K3InBr4 (I4/mmm), +2.4% biaxial strain in the (001) plane by DFT-LDA -> calculated E_gap 2.2 eV
trigonal TaReS3Te (#156) by HSE06+D3(BJ) -> softest optical mode frequency at q = 0 (negative if unstable) 36.93 cm-1
monoclinic BiSBr (#11) by rVV10 -> volume 31 Å³ per atom; vs observed: BiSBr (Pnma): volume 26.00 Å³/atom (diffraction)
ZrNi2Hg3 (P6/mmm) by PET-OMat-S (machine-learned potential) -> heat of formation 0.3 eV per atom
wolframite-type MgWO4, -2% (001) biaxial strain by HSE06+BSE -> binding energy of the lowest Q = 0 exciton 1.124 eV, EX (lowest bright state) 4.148 eV, refractive index at 589 nm including excitonic effects 2.207; vs observed: unstrained MgWO4 (P2/c): refractive index 1.988 (at 633 nm, least principal value, prism coupler)
monoclinic Ag2Al2SSe3 (#5) by HSE06 hybrid DFT -> calculated E_gap 2.5 eV
tetragonal HfZrMoRh intermetallic (#99), at 3 gigapascals by r2SCAN+SOC -> volume 18 Å³ per atom
cubic Li2O (lithium oxide) (#225), +0.5% uniaxial strain parallel to [001] by PBEsol+D3(BJ) -> volume 8 Å³ per atom; vs observed: unstrained Li2O (Fm-3m): volume 8.26 Å³/atom (diffraction)
AuF (I41/amd) by DFT (PBEsol) -> K0 26 GPa
tetragonal MgY2ScC (magnesium yttrium scandium carbide) (#123) by r2SCAN+SOC -> DOS within ~0.2 eV of EF 0.971 states/eV per atom
tetragonal Ti8Mo2CuNi intermetallic (#139) by EAM (force field) -> softest optical mode frequency at q = 0 (negative if unstable) 79.79 cm-1
rhombohedral PdGaO2 (palladium gallium oxide) (#166) by LDA (VWN) -> calculated E_gap 0.0 eV